CsCl-type RuAl
functional: PBEsol
density: 8.038 g/cm³
mean distance to the nearest neighbour: 2.580 Å
lattice constant a: 2.980 Å
mean distance from the Ru site to its 8 nearest neighbours: 2.580 Å
experiment: density = 7.95 g/cm³ (B2), a = 2.992 Å (quoted from Fleischer et al.)

SnWO5 in Pm
functional: r2SCAN
calculated smallest direct gap: 1.259 eV